We ran r2SCAN on HfTi2N4 (Pnma) and found that its volume is 10.2 Å^3/atom. We ran r2SCANh on AcBiO3 (P21/c, No. 14) and found that its computed energy gap is 2.97 eV. When Mg4HgS5 (R3m) is calculated with G0W0 with spin-orbit coupling, the computed energy gap is 2.70 eV. We ran HSE06+D3 on IOF3 (P212121, No. 19) and found that its volume is 15.8 Å^3/atom. When Ba3P4 (Fdd2, No. 43) is calculated with r2SCAN+rVV10, the volume is 29.8 Å^3/atom. In experiments on it, the volume is 29.74 Å³/atom (diffraction). When C15 ScFe2 is calculated with r2SCAN, the maximum on-site magnetic moment is 2.45 Bohr magnetons, the saturation magnetization is 0.89 T, the absolute spin polarisation at the Fermi level is 29 % and the E(lowest non-FM order) − E(FM) is 148 meV per magnetic atom. Measurements on ScFe2 (P63/mmc) find a net moment of 0.967 μB/atom (at 4.2 K, by magnetometry). When monoclinic ZnAs2 is calculated with phonons at Γ and the response to a field (r2SCAN+rVV10), the AMSET input static dielectric constant ε0 is 12.7 and the effective polar phonon energy is 21 meV. We ran HSE06, without spin-orbit coupling on MgAl10O16 (R3m, No. 160) and found that its computed photodiode band gap is 6.57 eV. We ran r2SCAN on CaPd2O4 (I41/a, No. 88) and found that its E_f is -1.32 eV per atom. When Sm2Cr2Fe15 (R-3m, No. 166) is calculated with r2SCAN+DMFT at 600 K with a fixed double counting (remark: 4f levels left out), the light transmittance τv (metal film, thickness 10 nm, DMFT) is 18 %, the Eg from paramagnetic DMFT optics is 0.0 eV, the ∫σ_DMFT(ω)dω/∫σ_band(ω)dω for ħω below 0.5 eV is 81 %, the absorption coefficient at a wavelength of 5000 nm from dynamical mean-field theory is 32.7 per μm, the DMFT reflectance at 5000 nm is 86 % and the solar absorptance αs of a planar surface (DMFT) is 31.9 %. When Ca2PbSiN4 (I-42m, No. 121) is calculated with HSE06, the computed energy gap is 0.76 eV. When Ruddlesden-Popper Sr2CoO4 is calculated with r2SCAN, the flat-surface solar absorptance is 64 %, the daylight transmittance at a film thickness of 10 nm is 69 %, the plasmonic FOM (−Re ε/Im ε) at 633 nm is 0.00, the 633 nm reflectivity is 35 %, the avg. imaginary dielectric constant from band-to-band transitions (800–2500 nm) is 4.4 and the average C_abs/V of a small sphere in water (λ = 700–1350 nm) is 13.2 μm² per μm³. We ran r2SCAN on Ho2Rh6B (Fm-3m) and found that its mass per unit volume is 11.85 g/cm^3, its energy above the convex hull of competing phases is -53 meV/atom and its density of states at the Fermi level is 0.61 per eV per atom. When SrTi(AsO4)2 (C2/m) is calculated with r2SCAN, the mass per unit volume is 4.13 g/cm^3, the energy above the convex hull of competing phases is 14 meV/atom and the energy of cohesion is 5.18 eV per atom. We ran r2SCAN+rVV10 on the (01-15) face of HgZnSeS (R3m, No. 160) (remark: may be polar) and found that its surface energy per unit area is 0.55 J m-2. When RuAs4 (C2221, No. 20) is calculated with r2SCAN, the E_f is -0.24 eV per atom.